{"formula": "Ni3Cd2Ga2", "sg": "I4/mmm, tetragonal", "xc": "r²SCAN", "atomic volume [Å³/atom]": 14.0}
{"formula": "hexagonal lanthanum oxysulfide", "xc": "r²SCAN", "formation energy per atom [eV/atom]": -3.46, "measured": "formation enthalpy = -1724 kJ/mol (powder, average of compiled experimental values)"}
{"formula": "V3Ni9Cu3Zn", "sg": "P21/m, monoclinic", "xc": "r²SCAN", "crystal density [g cm⁻³]": 8.76, "ΔE vs. competing phases [meV per atom]": 23, "atomization energy per atom [eV/atom]": 4.48, "D(EF) [per eV per atom]": 0.57}
{"formula": "YNHCl", "sg": "R-3m, rhombohedral", "xc": "r²SCAN+D4", "crystal density [g cm⁻³]": 3.57, "ΔE vs. competing phases [meV per atom]": -7}